Within r2SCAN meta-GGA, tetragonal BaGa2O4 (barium gallate) (I-4, no. 82) is found to have a volume of 17 Å^3/atom.
monoclinic InAlS2 (C2/c, no. 15) was studied in DFT (PBE), where its volume equals 26 Å^3/atom.
Within r2SCAN meta-GGA, K17Pb2 (C2/m) is found to have a volume of 70 Å^3/atom.
orthorhombic YSc4Si3 (Cmcm, no. 63) was studied in DFT (PBE), where its volume equals 21 Å^3/atom.
Within HSE06 hybrid DFT, KLaTe2 (R-3m) is found to have a volume of 39 Å^3/atom. In the lab, it shows a volume of 38.36 Å³/atom (diffraction).
tetragonal Li2CoF6 (P4_2/mnm, no. 136) was studied in r2SCAN+U, where its volume equals 10 Å^3/atom.
Ni5SnAsP3 (Cmc21) (no spin) was studied in r2SCAN meta-GGA, where its volume equals 14 Å^3/atom.
Within r2SCAN meta-GGA, W3Re3Si2B (P-62m) is found to have a volume of 13 Å^3/atom.